According to HSEsol, a sheet of GeCrTe3 has a maximum atom-resolved spin moment of 3.366 μB.
At the PBE+D3 level, Si$_8$O$_{15}$N (C2) shows a maximum atom-resolved spin moment of 0.547 μB.
According to DFT (r2SCAN), EuCo$_9$Si$_2$ (I4$_1$/amd) has a maximum atom-resolved spin moment of 6.429 μB.
As measured, AgCrS2 (R3m) has an ordered moment of 2.66 μB (for Cr, 1.5 K, neutron powder diffraction). At the rev-vdW-DF2 level, AgCrS2 (R3m) shows a maximum atom-resolved spin moment of 2.877 μB.